Calculated properties

When Ba2 In1 P2 (Cmc21) is calculated with GGA-PBEsol, the volume is 30.7 Å³ per atom.

As measured, C5H5Br3GaN (P21/c) has a volume of 16.45 Å³/atom (123 K, diffraction). We ran rVV10 on C5H5Br3GaN (P21/c) and found that its volume is 16.1 Å³ per atom.

When C4 Cr4 N1 W1 (R-3m) is calculated with GGA-PBEsol, the volume is 8.7 Å³ per atom.

When Ba1 Cu1 In1 (C2/m) is calculated with PET-OMat-S (machine-learned potential), the volume is 29.3 Å³ per atom.

When Ba4ZnCuF12 (C2/m) is calculated with r2SCAN meta-GGA, the volume is 15.0 Å³ per atom.

We ran HSE06 hybrid DFT on Cs1 Mn1 O4 Rb2 (I-42m) and found that its volume is 21.9 Å³ per atom.

We ran GGA-PBEsol on Al1 Ga1 N4 Sc2 (I-4) (-1.5% uniaxial strain along [110]) and found that its volume is 12.4 Å³ per atom.

When Cu1 Ni1 Si1 Sr1 (P63mc) (+0.8% uniaxial strain along [11-20]) is calculated with r2SCAN meta-GGA, the volume is 19.0 Å³ per atom.

When Al1 B2 Ga5 N8 (P3m1) is calculated with MACE-MPA-0 (machine-learned potential), the volume is 10.1 Å³ per atom.

We ran GGA-PBEsol on Ag6 As2 Sr1 (P4/mmm) (at 3 GPa) and found that its volume is 18.7 Å³ per atom.

We ran AM05 on Ca1 Sr4 Zn1 (P4/mmm) and found that its volume is 38.7 Å³ per atom.

We ran PET-MAD-S 1.6 (machine-learned potential) on HfZr3Ti3In (P3m1) and found that its volume is 20.8 Å³ per atom.

We ran GGA-PBEsol on Ag2 Ge1 P6 Si2 Sn1 (P1) (P1 order with 50% unlike pairs) and found that its volume is 20.7 Å³ per atom.

We ran PET-OMat-S (machine-learned potential) on Bi1 Ni1 Pd6 (P4/mmm) (+2% uniaxial strain along [001]) and found that its volume is 16.0 Å³ per atom.

When At6 K2 Te1 (I4/m) is calculated with r2SCAN meta-GGA, the volume is 46.4 Å³ per atom.

Experiment gives unstrained NaZn4As3 (R-3m) a volume of 20.61 Å³/atom (200 K, diffraction). We ran r2SCAN meta-GGA on NaZn4As3 (R-3m) (-0.8% uniaxial strain along [11-20]) and found that its volume is 20.1 Å³ per atom.

When Ba2LaAcO4Cl2 (Amm2) is calculated with HSE06 hybrid DFT, the volume is 24.0 Å³ per atom.

When Ag1 Au1 Pd2 W2 (Imma) is calculated with GGA-PBEsol, the volume is 15.6 Å³ per atom.

When In1 La2 Pd2 (P4/mbm) is calculated with CHGNet 0.3.0 (machine-learned potential), the volume is 25.3 Å³ per atom.

We ran GGA-PBEsol on As2 Ga2 In5 Sb5 (R3m) and found that its volume is 31.1 Å³ per atom.

When NaIBr2 (R-3m) is calculated with PBEsol+D3 (remark: doubtful: it relaxed to a cell whose proportions differ from the given one's by over 8%), the volume is 33.3 Å³ per atom.

When RbAgC2N2 (R-3m) is calculated with GGA-PBEsol, the volume is 27.1 Å³ per atom.

When Ti2NiZn5 (I4/mmm) is calculated with GGA-PBEsol, the volume is 13.6 Å³ per atom.

We ran TM on Pd1 Pt1 Si2 (Fm-3m) and found that its volume is 13.9 Å³ per atom.

We ran r2SCAN meta-GGA on Nb4 Ta5 (Fmmm) (-1.5% uniaxial strain along [010]) and found that its volume is 18.0 Å³ per atom.

When As1 Ga3 In3 N1 P4 (P1) (+1.5% biaxial strain in the (010) plane) is calculated with HSE06 hybrid DFT, the volume is 21.8 Å³ per atom.

When Ti3Fe8Al (P3m1) is calculated with r2SCAN meta-GGA (remark: doubtful), the volume is 13.1 Å³ per atom.

When Ba2 C6 Ir1 (Fm-3m) is calculated with r2SCAN meta-GGA, the volume is 13.7 Å³ per atom.

We ran GFN1-xTB (tight binding) on Al5 As6 Ga1 (Pmm2) and found that its volume is 22.0 Å³ per atom.

We ran HSE06+D3 on CTe2 (P42/mnm) and found that its volume is 40.3 Å³ per atom.

When ZrPd8 (I4/mmm) (at 2 GPa) is calculated with PET-MAD-S 1.6 (machine-learned potential), the volume is 15.4 Å³ per atom.

In the lab, C4H12Cl2CoN20 (P4nc) shows a volume of 10.23 Å³/atom (153 K, diffraction). We ran r2SCAN meta-GGA on C4H12Cl2CoN20 (P4nc) and found that its volume is 10.0 Å³ per atom.